When CaSn2F6 (P-1) is measured, the volume is 16.73 Å³/atom (diffraction). We ran r2SCAN meta-GGA on CaSn2F6 (C2/c) and found that its mean atomic volume is 16 A^3/atom.
We ran r2SCAN meta-GGA on V2NiRh5 (I4/mmm) and found that its mean atomic volume is 13 A^3/atom.
When Tl2CS3 (C2/c) is calculated with r2SCAN+rVV10, the mean atomic volume is 24 A^3/atom.
We ran r2SCAN+rVV10 on C28H24N6NiO4S4 (P-1) and found that its mean atomic volume is 11 A^3/atom.
We ran r2SCAN meta-GGA on Pd5Ga2Sn (I4/mcm) and found that its mean atomic volume is 16 A^3/atom.
We ran r2SCAN meta-GGA on YPd3Ga4 (P4/mmm) and found that its mean atomic volume is 18 A^3/atom.
We ran r2SCAN meta-GGA on Y2Rh2In (Immm) and found that its mean atomic volume is 21 A^3/atom.
We ran r2SCAN meta-GGA on NbV3Ga2 (C2/m) and found that its mean atomic volume is 15 A^3/atom.
When Cs2RbAu3Sb2 (R-3m) is calculated with r2SCAN+rVV10, the mean atomic volume is 35 A^3/atom.
We ran r2SCAN meta-GGA on La4Ni3Au (Pmm2) and found that its mean atomic volume is 24 A^3/atom.
We ran r2SCAN+rVV10 on C22H40N14S4 (P-1) and found that its mean atomic volume is 9 A^3/atom.
We ran r2SCAN+rVV10 on C28H30MnN6O8S2 (P-1) and found that its mean atomic volume is 10 A^3/atom.